Simulation summary

According to GGA-PBEsol, LaGeGa (I-4m2) (remark: doubtful: it includes the strain energy of another functional's geometry) has a formation enthalpy of -0.76 eV per atom.

At the PBE+D3 level, Sb4Se3Te3 (Pm) (-3% [100] uniaxial strain) shows a theoretical minimum direct band gap of 0.443 eV.

According to r²SCAN, RuRhNi (P3m1) (remark: doubtful) has a net magnetization of 0.31 μ_B/atom.

At the GGA-PBEsol level, YPd3Ge (P4mm) (+3% biaxial strain in the (001) plane) shows a theoretical VBM–CBM gap of 0.00 eV.

According to vdW-DF-C09, Sn7CuO8 (Cm) (remark: doubtful: the run may have ended in a false, metastable or unconverged electronic or spin state) has a maximum spin magnetic moment on a single atom of 0.000 μ_B.

According to PET-OMAD-S (machine-learned potential), N5Sc3Y2 (R-3m) (remark: without LO-TO splitting) has an ω_max(Γ) of 617 1/cm.

At the WC level, Heusler Ag2InSc shows an electronic DOS in a window of about ±0.2 eV centered on the Fermi energy of 0.387 states/eV per atom and a Fermi-surface average of vF of 6.283 10⁵ m/s.

At the GGA-PBE level, SiGa (I-4m2) shows a volume per atom of 17.2 Å³/atom.

At the DFT-LDA level, O4SiSn (C2) (remark: doubtful) shows a direction-averaged hole mass mh (harmonic mean) of 6.150 mₑ.

At the PBE0@PBE level, AsGaIn2P2 (Imm2) shows a theoretical minimum direct band gap of 1.826 eV.

According to PBE+D3(BJ), I6SbSc (R3) (remark: doubtful) has a conduction-band effective mass of 2.43 mₑ.

At the DFT-LDA level, GeSi3 (R3m) (+1.5% biaxial strain in the (0001) plane, other dimensions held) shows a lowest optical phonon frequency at Γ (imaginary shown as negative) of 96.75 1/cm.

When unstrained GaP (zincblende, F-43m) is measured, the smallest direct gap is 2.78 eV (300 K, at zone centre). According to RPBE+D3, gallium phosphide (fixed GaAs cell) has a theoretical minimum direct band gap of 0.761 eV.

At the PET-OMat-S+D3(BJ) (machine-learned potential) level, InTaCl8 (P2) (remark: without LO-TO splitting) shows an ω_max(Γ) of 403 1/cm.

At the r²SCAN level, CuCdGaO3 (P3m1) (remark: doubtful: the average over energy may be far from the value at the Fermi level itself, and can even change the other way) shows an electronic DOS in a window of about ±0.2 eV centered on the Fermi energy of 0.601 states/eV per atom.

At the GGA-PBE level, SrCa2F6 (P-3m1) (-3.6% biaxial strain in the (0001) plane) shows a volume per atom of 14.4 Å³/atom.

According to GGA-PBEsol, B2FeNi (Amm2) (+1% [010] uniaxial strain) has an electronic DOS in a window of about ±0.2 eV centered on the Fermi energy of 0.450 states/eV per atom, a Fermi-surface average of vF of 3.041 10⁵ m/s, a spin polarisation near the Fermi level of 5.63 %, a maximum spin magnetic moment on a single atom of 0.939 μ_B, a strain energy of 0.582 meV per atom and a uniaxial stress σ (positive in tension) of 2.414 GPa.

In the lab, NaF (Fm-3m) shows a volume of 12.44 Å³/atom (303 K, diffraction). According to GGA-PBE, sodium fluoride (P6_3/mmc) has a volume per atom of 15.6 Å³/atom.

At the r²SCAN level, MoSTe3W (P3m1) shows a conduction-band effective mass of 0.78 mₑ.

At the GLLB-SC level, ScGaN2 (P-4m2) (+1.5% uniaxial strain along [100]) shows a conduction-band effective mass of 0.30 mₑ.

At the PBEsol0 level, Sr2SnTiO6 (P4/mmm) shows a theoretical minimum direct band gap of 4.489 eV.

According to RPBE, Al4PtRh (P4/mmm) has an electronic DOS in a window of about ±0.2 eV centered on the Fermi energy of 0.430 states/eV per atom.

At the GGA-PBE level, CrHf4N5 (I4/m) (-3% equibiaxial strain in (001)) shows a theoretical VBM–CBM gap of 0.00 eV.

According to MACE-MPA-0 (machine-learned potential), AlLa3O6 (Cm) (remark: without LO-TO splitting) has an ω_max(Γ) of 658 1/cm.